First-principles data

| Compound | Symmetry | Case | Theory | Remark | Result | lab value |
|---|---|---|---|---|---|---|
| LN-type ZnSnO3 | - | calcium-for-tin substitution (Ca_Sn), substituted fraction x = 1/8 | LDA | - | calculated maximum bandgap in the neighbourhood of the Fermi energy 1.453 eV; calculated E_gap (HOMO-LUMO) 0.000 eV | undoped ZnSnO3 (R3c): band gap 3.4 eV |
| In1 Mg1 N3 Si1 | Cc, #9 | germanium-for-silicon substitution (Ge_Si), substituted fraction x = 1/8 | BLYP+D3 | - | calculated maximum bandgap in the neighbourhood of the Fermi energy 2.245 eV; calculated E_gap (HOMO-LUMO) 2.245 eV | - |
| Ge2 Na2 O6 S1 Zr1 | P1, #1 | pair in the far arrangement | r2SCAN | - | calculated maximum bandgap in the neighbourhood of the Fermi energy 3.849 eV; calculated E_gap (HOMO-LUMO) 3.849 eV | - |
| chalcopyrite ZnSiP2 | I-42d | Ru substituting for Si, 25% Ru | DD-r2SCANH | - | calculated maximum bandgap in the neighbourhood of the Fermi energy 0.985 eV; calculated E_gap (HOMO-LUMO) 0.985 eV | undoped ZnSiP2 (I-42d): band gap 2.07 eV (experimental pseudodirect gap quoted from Landolt-Börnstein) |
| Ag3 As1 S4 | Pmn21, #31 | - | GW (G0W0 from HSE06) | doubtful | calculated maximum bandgap in the neighbourhood of the Fermi energy 1.413 eV | - |
| SrWO4 | C2/c | Pb substituting for Sr, 1 in 4 | HSE06 | - | calculated maximum bandgap in the neighbourhood of the Fermi energy 5.471 eV; calculated E_gap (HOMO-LUMO) 5.471 eV | - |
| InAl6Sb7 (indium aluminum antimonide) | R3m, #160 | mercury-for-indium substitution (Hg_In), substituted fraction x = 1/4 | HSE06 | doubtful | calculated maximum bandgap in the neighbourhood of the Fermi energy 1.064 eV; net spin magnetisation per cell 0.000 μ_B; maximum site-projected spin moment 0.000 μ_B | - |
| wurtzstannite Cu2ZnGeS4 | - | bismuth-for-sulfur substitution (Bi_S) (site 1 of 3), substituted fraction x = 1/16 | RS-DDH | - | calculated maximum bandgap in the neighbourhood of the Fermi energy 0.710 eV; calculated E_gap (HOMO-LUMO) 0.710 eV; net spin magnetisation per cell 1 μ_B; maximum site-projected spin moment 0.220 μ_B | undoped Cu2ZnGeS4 (Pmn21): band gap 2.07 eV (10 K, polarized absorption) |
| tetragonal InTe | I4/mcm | - | HSE06 | doubtful | calculated maximum bandgap in the neighbourhood of the Fermi energy 0.292 eV; calculated E_gap (HOMO-LUMO) 0.292 eV | band gap 0.22 eV (polycrystal, optical absorption) |
| rocksalt BaO | Fm-3m, #225 | germanium-for-oxygen substitution (Ge_O), substituted fraction x = 1/27 | PBEsol+D3(BJ) | doubtful | calculated maximum bandgap in the neighbourhood of the Fermi energy 0.757 eV | undoped BaO (cubic, Fm-3m): band gap 3.8 eV (300 K) |
| H1 K1 O3 Se1 | P-1, #2 | nitrogen-for-oxygen substitution (N_O) (next to 1 H and 1 Se), substituted fraction x = 1/12 | r2SCAN | - | calculated maximum bandgap in the neighbourhood of the Fermi energy 2.935 eV; calculated E_gap (HOMO-LUMO) 1.430 eV | - |
| O1-NiO2 | - | phosphorus-for-oxygen substitution (P_O), substituted fraction x = 1/18 | LDA | - | calculated maximum bandgap in the neighbourhood of the Fermi energy 0.450 eV; calculated E_gap (HOMO-LUMO) 0.000 eV | - |
| orthorhombic CaZrO3 | Pnma, #62 | lead-for-calcium substitution (Pb_Ca), substituted fraction x = 1/8 | r2SCAN0 | - | calculated maximum bandgap in the neighbourhood of the Fermi energy 5.711 eV; calculated E_gap (HOMO-LUMO) 5.711 eV | - |
| Cd3ZnS3Te | P3m1 | neutral Zn-on-Te antisite, 32-atom cell | HSE06 | - | calculated maximum bandgap in the neighbourhood of the Fermi energy 0.458 eV; calculated E_gap (HOMO-LUMO) 0.458 eV | - |
| Mg2RhBiO6 (magnesium rhodium bismuth oxide) | R3, #146 | neutral magnesium self-interstitial (Mg_i), calculated in a cell of 40 atoms | B1WC | - | calculated maximum bandgap in the neighbourhood of the Fermi energy 1.744 eV; calculated E_gap (HOMO-LUMO) 0.399 eV | - |
| B1 C4 Cu1 N4 | P-43m, #215 | indium-for-boron substitution (In_B), substituted fraction x = 1/4 | GW (G0W0 from HSE06) | - | calculated maximum bandgap in the neighbourhood of the Fermi energy 5.635 eV; calculated E_gap (HOMO-LUMO) 5.635 eV | - |